First-principles data

barium copper telluride BaCu₂Te₂ [I4/mmm, No. 139] by r2SCAN meta-GGA => density ρ 6.67 g/cm^3, signed distance to the hull of all other phases (positive above) 78 meV/atom, cohesion energy 3.69 eV per atom
Li-Sc-Bi compound Li₃ScBi₂ [P-3m1, No. 164] by r2SCAN meta-GGA => net magnetic moment μ 0.00 μB/atom
ThOF₂ [P-3c1, No. 165] by r2SCAN meta-GGA => ε∞ (r2SCAN) 3.62
lutetium ruthenium boride LuRuB₄ [Cmmm, No. 65] by DFT (PBE) => net magnetic moment μ 0.00 μB/atom
Sc5NiSi3 [P63/mcm] by DFT (PBE) => mean atomic volume 18.5 Å³ per atom
thallium lanthanum bromide TlLaBr₆ [R3, No. 146] by r²SCAN+rVV10 => heat of formation -1.36 eV per atom
BaFe2O4 [P-31m] by r²SCAN+U => density ρ 4.68 g/cm^3; vs experiment: BaFe2O4 (hexagonal, P63/mmc): density 4.78 g/cm³ (298 K, X-ray)
ReW₂BC [Cmcm, No. 63] by r2SCAN meta-GGA => mean atomic volume 11.5 Å³ per atom
cesium indium gallium bromide Cs₂InGaBr₆ [Fm-3m, No. 225] by r²SCAN+rVV10 => density ρ 4.50 g/cm^3, signed distance to the hull of all other phases (positive above) 70 meV/atom, cohesion energy 2.97 eV per atom
V2Be3Si [Cmcm] by r2SCAN meta-GGA => density ρ 4.28 g/cm^3, signed distance to the hull of all other phases (positive above) -107 meV/atom, cohesion energy 4.69 eV per atom, Fermi-level density of states 0.15 per eV per atom
V₂OF₅ [C2, No. 5] by r²SCAN+U => density ρ 2.63 g/cm^3, signed distance to the hull of all other phases (positive above) 22 meV/atom
CsCl-type PdY by r2SCAN meta-GGA => heat of formation -0.89 eV per atom; vs experiment: PdY (phase not stated): formation enthalpy -190 kJ/mol (298 K, high temperature calorimetry)
chromium fluoride CrF₃ [Imma, No. 74] by HSE06 hybrid DFT => net magnetic moment μ 0.00 μB/atom
calcium vanadium oxide CaVO₃ [P2₁/c, No. 14] by r²SCAN+U => heat of formation -2.94 eV per atom
PH₃F₂ [P6₃/mmc, No. 194] by r²SCAN+D4 => calculated smallest valence-to-conduction band separation at the same k-point 6.92 eV
nickel tin telluride Ni₅SnTe₂ [I4/mmm, No. 139] by DFT (PBE) => net magnetic moment μ 0.00 μB/atom
actinium molybdenum oxide AcMoO₃ [R-3c, No. 167] by r²SCAN linear response => linear-response magnon bandwidth W 192 meV, Weiss temperature from linear-response exchange parameters -849 K, magnon velocity from linear response 70.0 km s⁻¹
CsRbPd [F-43m] by r2SCAN meta-GGA => mean atomic volume 46.8 Å³ per atom
VMoB4 [P21/m] by r2SCAN meta-GGA => bulk modulus K 293 GPa
potassium tin arsenide KSnAs [Pnma, No. 62] by r²SCAN+rVV10 => mean atomic volume 31.0 Å³ per atom; vs experiment: KSnAs (P63mc): volume 31.13 Å³/atom (diffraction)
NaNO₂ [Pmmn, No. 59] by r2SCAN meta-GGA => heat of formation -0.92 eV per atom; vs experiment: NaNO2 (Imm2): formation enthalpy -86.6 kcal/mol (298 K)
potassium lithium magnesium silicide KLiMgSi [F-43m, No. 216] by HSE06 hybrid DFT => calculated smallest valence-to-conduction band separation at the same k-point 1.35 eV
Li2FeAlO4 [I-42m] by r2SCAN meta-GGA => net magnetic moment μ 0.00 μB/atom
potassium cobalt tungsten oxide KCoW₂O₈ [P-3m1, No. 164] by r2SCAN meta-GGA => net magnetic moment μ 0.00 μB/atom
ZnSO₄ [R-3, No. 148], no spin by r2SCAN meta-GGA => mean atomic volume 23.7 Å³ per atom; vs experiment: ZnSO4 (Pnma): volume 11.55 Å³/atom (diffraction)
La₃PI₂ [P3m1, No. 156] by r²SCAN+rVV10 => net magnetic moment μ 0.00 μB/atom
PdICl [Pc, No. 7] by r²SCAN+rVV10 => heat of formation -0.46 eV per atom
Mo-Sn compound MoSn₂ [I4/mcm, No. 140] by r2SCAN meta-GGA => heat of formation 0.07 eV per atom
manganese fluoride MnF₃ [C2/c, No. 15] by HSE06 hybrid DFT => site magnetic moment (max.) 3.26 μ_B, saturation magnetization 0.00 T, energy of the lowest non-ferromagnetic order relative to the ferromagnetic state -1 meV per magnetic atom; vs experiment: ordered moment 4 μB (monoclinic, for Mn, 4.2 K)
Mn₉O₈Cl₂ [R-3m, No. 166] by r²SCAN+U => heat of formation -1.87 eV per atom
Yb-Al compound YbAl₂ [Fd-3m, No. 227] by r2SCAN meta-GGA => net magnetic moment μ 0.00 μB/atom
Mg3Cr2N6 [P1] by r2SCAN meta-GGA => heat of formation -0.57 eV per atom